Q: What does DFT-PBEsol give for ordered Si₀.₅Ge₀.₅ (P-6m2, #187)?
A: The lowest Γ-point phonon frequency excluding acoustic modes (imaginary reported as negative) is 66.90 cm^-1.

Task: estimate the GFN1-xTB (tight binding) result for GeSi₅C₆ (P3m1, #156) (-1.5% (0001) biaxial strain).
Answer: E_strain 7.869 meV atom⁻¹ and mean in-plane stress (negative in compression) -7.511 GPa

Task: estimate the DFT-PBE result for ordered NaTa₀.₅Nb₀.₅O₃ (Amm2, #38) (+1.6% axial strain in the [010] direction).
Answer: largest Ta–ligand distance in the first coordination shell 2.096 Å and mean strain normal to the load axis -0.429 %

Q: What does PBE+D3(BJ) give for SrCl₂ (strontium chloride) (I4₁/amd, #141)?
A: The ΔH_f is -2.5 eV per atom.
Experimentally, SrCl2 (Fm-3m) has a formation enthalpy of -828.4 kJ/mol (298 K).

Task: estimate the HSE03 result for TiSiC₂ (P6₃mc, #186).
Answer: theoretical lowest direct bandgap 1.572 eV

Q: What does GFN1-xTB (tight binding) give for Ti2SSe3 (P3m1) (remark: doubtful: it relaxed to a cell whose proportions differ from the given one's by over 8%)?
A: The average DOS within approximately ±0.2 eV of the Fermi level is 0.714 states/eV per atom.

Q: What does DFT-PBEsol give for Li₂ZrN₂ (lithium zirconium nitride) (P-3m1, #164)?
A: The lowest Γ-point phonon frequency excluding acoustic modes (imaginary reported as negative) is 213.3 cm^-1 and the mean clamped-ion dielectric constant is 7.718.

Q: What does PW91 give for FeCo₂ (P-3m1, #164)?
A: The magnetization M is 1.9 Bohr magnetons per atom.

Q: What does DFT-PBEsol give for LaZnSn (Ima2, #46) (-0.8% axial strain in the [010] direction)?
A: The unit cell dimension a is 4.683 Å, the b-axis length is 7.961 Å, the cell parameter along the c axis is 8.059 Å, the ρ is 7.140 g/cm^3, the mean NN distance is 2.795 Å and the shortest center-to-vertex distance in the Zn coordination polyhedron is 2.532 Å.

Task: estimate the DFT-r2SCAN result for LaLu₂AlO₆ (Pmn2₁, #31).
Answer: hole effective mass (harmonic mean over directions) 1.466 m0

Task: estimate the DFT-PBE result for MgAl₂O₄ (magnesium aluminate) (R3m, #160) (remark: without LO-TO splitting).
Answer: highest-frequency Γ mode without LO–TO splitting 752 cm^-1
As measured, MgAl2O4 (cubic spinel, Fd-3m) has a highest zone-centre phonon of 782 cm⁻¹ (single crystal, Raman spectroscopy).

Q: What does PET-OMat-S (machine-learned potential) give for ZrB₂ (zirconium diboride) (P6/mmm, #191) (constrained to the AlB₂ lattice)?
A: The lowest Γ-point phonon frequency excluding acoustic modes (imaginary reported as negative) is 576.6 cm^-1.

Task: estimate the DFT-PBEsol result for Sc3InN4 (C2/c).
Answer: relative energy vs. the C2/m ordering with 46% heteroatomic pairs -8.419 meV atom⁻¹

Task: estimate the DFT (LDA) result for ideal β-cristobalite germanium dioxide (remark: without LO-TO splitting).
Answer: highest-frequency Γ mode without LO–TO splitting 1106 cm^-1
As measured, GeO2 (rutile-type, P42/mnm) has a highest zone-centre phonon of 873 cm⁻¹ (300 K, micro-Raman spectroscopy).

Task: estimate the r2SCAN+rVV10 result for TiTaAl₂ (Pmmm, #47) (at 1.5 GPa).
Answer: volume per atom 16 Å3/atom

Q: What does PBEsol+D3 give for fcc aluminum?
A: The average DOS within approximately ±0.2 eV of the Fermi level is 0.379 states/eV per atom, the mean Fermi speed is 14.86 10⁵ m/s, the polycrystalline shear modulus in the Voigt-Reuss-Hill approximation is 38.92 GPa, the VRH-averaged elastic modulus E is 101.7 GPa, the elastic stiffness c11 is 130.9 GPa and the elastic stiffness c12 is 65.54 GPa.
Measurements on it find a shear modulus of 25 GPa (approximate), a Young's modulus of 69 GPa (293 K), a C11 of 108.2 GPa (fcc) and a C12 of 61 GPa (fcc, single crystal).

Task: estimate the DFT-PBE result for Ti₂Rh₃Co₃ (P-4m2, #115).
Answer: unit cell dimension a 3.718 Å, cell parameter along the c axis 7.478 Å, ρ 9.336 g/cm^3, mean NN distance 2.599 Å, shortest center-to-vertex distance in the Ti coordination polyhedron 2.589 Å and largest Ti–ligand distance in the first coordination shell 2.685 Å

Task: estimate the DFT (LDA) result for CrWN₂ (P-6m2, #187) (-1.5% (0001) biaxial strain).
Answer: average DOS within approximately ±0.2 eV of the Fermi level 0.757 states/eV per atom, mean Fermi speed 3.605 10⁵ m/s and maximum local spin moment 0.000 μ_B

Q: What does GW (G0W0@PBE) give for ordered In₀.₅Al₀.₅P (P-4m2, #115) (+0.8% (001) biaxial strain)?
A: The theoretical lowest direct bandgap is 2.236 eV.
Experiment gives In0.5Al0.5P (alloy, F-43m) a smallest direct gap of 2.69 eV (film, 5 K).

Task: estimate the DFT (LDA) result for BaMg2Bi2 (P-3m1) (-1.2% uniaxial strain along [0001]) (remark: without LO-TO splitting).
Answer: highest-frequency Γ mode without LO–TO splitting 231 cm^-1

Q: What does DFT (LDA) give for SrCaZrTiO6 (P-42c) (+2% uniaxial strain along [001])?
A: The volume per atom is 12 Å3/atom.

Task: estimate the PBE+rVV10L result for MoSSe (P3m1) (+3% biaxial strain in the (0001) plane).
Answer: theoretical bandgap 0.2 eV
In the lab, MoSSe (P3m1) shows an optical gap of 1.78 eV (film, 1 layer, 0 K, photoluminescence of the neutral exciton).

Q: What does DFT-PBEsol give for BaTaO₃ (Pm-3m, #221)?
A: The volume per atom is 13 Å3/atom.

Q: What does DFT-PBE give for ordered Hf₀.₅Ti₀.₅Si₂ (Amm2, #38) (-2.4% (010) biaxial strain)?
A: The volume per atom is 15 Å3/atom.